DFT results

r2SCAN run on Cu4O3 (I41/amd, no. 141) finished: volume = 11.8 Å³/atom [expt.: volume 12.09 Å³/atom (diffraction)]
r²SCAN+U run on Li2Mn3(BO3)3 (P1, no. 1) finished: volume = 10.4 Å³/atom
r2SCAN run on Ta3S2 (Aem2, no. 39) finished: volume = 18.3 Å³/atom [expt.: volume 18.05 Å³/atom (diffraction)]
r2SCAN run on MgMnZr2O6 (R3) finished: volume = 11.8 Å³/atom
r²SCAN+rVV10 run on ZnGa4Sb4Te (R3m, no. 160) finished: volume = 28.4 Å³/atom
r2SCAN run on Ag2BeSnSe4 (I-42m, no. 121) finished: volume = 24.5 Å³/atom
r2SCAN run on Li3LuO3 (R-3) finished: volume = 10.4 Å³/atom
r2SCAN run on Sc2PdAl (Fm-3m, no. 225) finished: volume = 18.8 Å³/atom
r2SCAN run on BaBe2N2 (I4/mcm, no. 140) finished: volume = 13.4 Å³/atom
r2SCAN run on Sr5Hg2 (C2/c, no. 15) finished: volume = 42.6 Å³/atom
r2SCAN run on ScHf2N3 (P-3m1, no. 164) finished: volume = 11.5 Å³/atom
r2SCAN run on BiTa2O6F (Imma, no. 74) finished: volume = 14.3 Å³/atom